Simulation summary

Formula	Symmetry	Theory	Mean atomic volume [Å³/atom]	lab value
cubic In (indium)	P4132	SevenNet-l3i5 (machine-learned potential)	28.2	In (I4/mmm): volume = 26.14 Å³/atom (diffraction)